DFT (PBEsol) predicts that an ultrathin sheet of HfSSe (+3.2% uniaxial strain along a shortest lattice vector) has a mean distance to the nearest neighbour of 2.561 Å, a height between the outermost atoms of 2.968 Å, a shortest distance from Hf to its first shell of neighbours of 2.518 Å, a longest distance from Hf to its first shell of neighbours of 2.679 Å and a transverse strain in the plane of -0.649 %.

PET-OMat-S (machine-learned potential) gives Cr2AlO4 (I41/amd) (remark: doubtful) a lowest optical phonon at the zone centre (negative if imaginary) of 170.2 cm⁻¹.

HSE06@PBE gives Al2PAs (R3m) (-1.2% biaxial strain in the (0001) plane) a calculated band gap of 1.97 eV.

DFT-LDA predicts that PbMgO2 (P4/nmm) (remark: doubtful: it includes the strain energy of another functional's geometry) has a formation energy of -1.85 eV per atom.

DFT (r2SCAN) predicts that Ga3N2P (P3m1) (+1.2% biaxial strain in the (0001) plane) has a lattice constant a of 3.440 Å, a lattice constant c of 16.79 Å, a density of 5.174 g/cm³, a mean distance to the nearest neighbour of 2.030 Å, a shortest distance from N to its first shell of neighbours of 1.947 Å and a longest distance from N to its first shell of neighbours of 2.069 Å.

DFT (PBE) gives PbFe2SnO6 (P4/mmm) a lattice constant a of 3.860 Å, a lattice constant c of 7.716 Å, a density of 7.706 g/cm³ and a mean distance to the nearest neighbour of 2.081 Å.

r2SCAN+rVV10 predicts that FePtNi2 (R-3m) has a density of states within about 0.2 eV of the Fermi level of 1.003 states/eV per atom, a mean Fermi velocity of 3.430 10⁵ m/s, a spin polarisation near the Fermi level of -69.23 % and a largest spin moment on one atom of 3.061 μB.

PBE+D3 gives SnSSe (Cc) (remark: doubtful: it relaxed to a cell whose proportions differ from the given one's by over 8%) a calculated band gap of 1.23 eV. When SnSSe (alloy, P-3m1) is measured, the band gap is 1.59 eV (nanostructure, diffuse reflectance).

DFT (PBE) gives HfWO5 (Pmn2_1) (at 2.5 GPa) a volume of 14.3 Å³ per atom.

rigid-ion Morse (force field) gives spinel Ni2GeO4 (+1.6% biaxial strain in the (001) plane) an energy relative to the unstrained cell of 4.264 meV/atom and a mean in-plane stress, positive in tension of 4.095 GPa.

MACE-MPA-0 (machine-learned potential) predicts that ZnMn3O7 (R-3) (-1% biaxial strain in the (0001) plane) has a volume of 11.3 Å³ per atom.

DFT (PBE) predicts that Ag6SnSb (Pmm2) has a density of 9.382 g/cm³, a mean distance to the nearest neighbour of 2.981 Å, a lattice constant a of 4.853 Å, a lattice constant b of 6.093 Å, a lattice constant c of 5.314 Å and a mean distance from the Ag site to its 12 nearest neighbours of 3.026 Å.